DFT results

Rh2Ni3 in R-3m was studied in PET-OMat-S (machine-learned potential), where its volume equals 12.4 Å³/atom. Within MGGAC, Ga3NAsSb in No. 8 is found to have a computed band gap of 0.00 eV. Within r2SCAN meta-GGA, the (100) surface of Zr2PdGe2 in P4/mbm (13.2 Å film) is found to have a mean distance to the nearest neighbour of 2.616 Å, a distance between the film's outermost nuclei of 12.10 Å and a shortest distance between two atoms of 2.483 Å. Ca2Au3Bi in No. 191 was studied in r2SCAN+rVV10, where its formation energy equals -0.68 eV/atom. Within r2SCAN meta-GGA, ordered AlP0.8As0.2 in No. 8 is found to have a volume of 21.0 Å³/atom. Within HSE06 hybrid DFT, Ru substituting for Cu (site 2 of 3) in Cu2C3S3 in P-1 (25% Ru) is found to have a density of states within about 0.4 eV of the Fermi level of 0.201 states/eV per atom. Sn2Si4GeC in Pm was studied in DFT (PBEsol), where its volume equals 20.7 Å³/atom. The (111) face of Sc6Al2O in No. 225 (film thickness 20.2 Å) was studied in DFT (PBEsol), where its work function equals 3.89 eV. Within DFT (PBEsol), Ta2NbWRu2 in No. 65 is found to have an elastic Debye temperature of 353.5 K. Within PET-OMat-S (machine-learned potential), H_i⁰ in MgCu5 in No. 155 (Mg-rich environment, 24 atoms per supercell) is found to have a formation energy of 0.27 eV. Within DFT (PBEsol), ScNi2Cu4 in No. 139 is found to have an elastic constant C33 of 288.2 GPa, an elastic constant C44 of 49.59 GPa, a Poisson's ratio (Hill average) of 0.346, a longitudinal speed of sound in a polycrystal of 5.397 km/s, a transverse speed of sound in a polycrystal of 2.621 km/s and an elastic Debye temperature of 378.9 K. Within PET-MAD-S 1.6 (machine-learned potential), V3SiC in No. 63 is found to have a formation energy of -0.64 eV/atom. Ta4Nb3VW4Mo4 in No. 38 was studied in PET-MAD-S 1.6 (machine-learned potential), where its volume equals 16.6 Å³/atom. In3Te2 in R-3m was studied in PET-MAD-S 1.6 (machine-learned potential) (remark: without LO-TO splitting), where its highest zone-center phonon equals 101 cm-1. Within DFT-LDA, δ′-NbN is found to have a density of states within about 0.4 eV of the Fermi level of 0.220 states/eV per atom. A nanosheet of ZrTi2Sn2Se10 in No. 12 (1L) was studied in r2SCAN+D3(BJ), where its cleavage energy equals 0.33 J/m2. Ag_Cu (site 1 of 2) in kesterite Cu2ZnGeS4 (1 of 8 replaced) was studied in RS-DDH, where its computed widest gap near the Fermi level equals 1.611 eV and its computed gap between filled and empty levels equals 1.611 eV. As measured, undoped Cu2ZnGeS4 (kesterite, I-4) has a band gap of 1.85 eV (direct). Within r2SCAN+rVV10, RbNaPb2As2 in No. 156 (remark: doubtful: it includes the strain energy of another functional's geometry) is found to have a formation energy of -0.40 eV/atom. A thin (100)-oriented layer of ScNiC2 (slab thickness of about 8 Å) was studied in DFT (PBEsol), where its computed band gap equals 0.00 eV. The (11-20) surface of MoNiCu in P-6m2 (10.2 Å film) was studied in HSE06 hybrid DFT, where its computed band gap equals 0.00 eV. The (001) face of VPtB in No. 63 (film thickness 4.4 Å) was studied in DFT (PBEsol), where its density of states within about 0.2 eV of the Fermi level equals 0.865 states/eV per atom. Ti4MnRh3 in No. 123 was studied in r2SCAN meta-GGA, where its formation energy equals -0.68 eV/atom. Ti_Zr in Zr2Al3 in No. 43 (1 of 12 replaced) was studied in r2SCAN-L (remark: doubtful: it includes the strain energy of another functional's geometry), where its substitution energy equals 0.56 eV. Cr_Sn (site 1 of 2) in TiSn3S8 in No. 12 (1 of 6 replaced) was studied in TM (remark: doubtful: the moment doesn't fit the electron count, so bands are partly filled on this k-mesh), where its net spin moment of the cell equals 2.447 μB and its largest spin moment on one atom equals 2.713 μB. Within HSEsol, the (010) face of La5NiTe2 in No. 55 (film thickness 6.3 Å) is found to have a work function of 2.89 eV. Mo_V in ZrVRh6 in No. 123 (1 of 4 replaced) was studied in DFT (PBEsol), where its density of states within about 0.4 eV of the Fermi level equals 0.726 states/eV per atom. The (100) face of ZnTa2O6 in No. 44 (film thickness 11.3 Å) was studied in DFT (PBEsol), where its ionization potential equals 6.89 eV. Ti8C5 in No. 166 was studied in BEEF-vdW, where its density of states within about 0.4 eV of the Fermi level equals 0.528 states/eV per atom. Within PET-OMat-S (machine-learned potential), NbCo2 in No. 194 is found to have a volume of 12.7 Å³/atom. As measured, NbCo2 (Fd-3m) has a volume of 12.95 Å³/atom (diffraction). Within HSE06 hybrid DFT, Sn substituting for Ga (site 2 of 4) in Ga4B2As3Sb3 in P3m1 (8.33% Sn) is found to have a computed widest gap near the Fermi level of 0.230 eV and a computed gap between filled and empty levels of 0.000 eV. The (010) face of Zr8CN2 in No. 12 (film thickness 7.7 Å) was studied in HSE06 hybrid DFT (remark: doubtful: it includes the strain energy of another functional's geometry), where its surface energy equals 1.96 J/m2. W_Si⁰ (next to 2 Mo, 8 Si and 4 W) in ordered W0.5Mo0.5Si in No. 99 (32-atom host supercell, chemical potentials taken from the elemental phases) was studied in DFT (PBEsol), where its formation energy equals 2.89 eV.